| compound | space group | case | method | volume per atom [Å³/atom] | experiment |
|---|---|---|---|---|---|
| LaTiSbO6 | P312 | - | r2SCAN | 14 | - |
| gadolinium borate | P21/c | - | r2SCAN+rVV10 | 12 | GdBO3 (P63/mmc): volume 12.60 Å³/atom (diffraction) |
| CaMg4CdP4 | P-3m1 | - | r2SCAN+rVV10 | 21 | - |
| aluminum hydroxide | R-3c | - | r2SCAN+rVV10 | 7 | Al(OH)3 (P21/c): volume 7.39 Å³/atom (diffraction) |
| thallium bromide | I41/a | - | r2SCAN+rVV10 | 32 | TlBr (Pm-3m): volume 31.52 Å³/atom (diffraction) |
| La2RuSn2 | C2/m | - | r2SCAN | 27 | - |
| CdMnCr4S8 | F-43m | - | r2SCAN | 19 | - |
| NaPtPb | Pnma | - | r2SCAN | 23 | - |
| YScAl2O6 | C2/c | no spin | PBE | 12 | - |
| Y6RuI10 | P-1 | - | r2SCAN+rVV10 | 37 | - |
| Cr3Si-type Nb3Os | - | - | r2SCAN | 17 | volume 16.93 Å³/atom (diffraction) |
| NaCrCl3 | Cc | - | r2SCAN+rVV10 | 22 | - |
| La3Ac2Sb3As | P63/mcm | - | r2SCAN | 33 | - |
| Rb2BaOsO6 | R-3 | - | HSE06 | 18 | - |
| CsCO2F | Cm | - | PBE0 | 22 | - |
| KLaN2H2 | I4/mcm | - | HSE06 | 16 | - |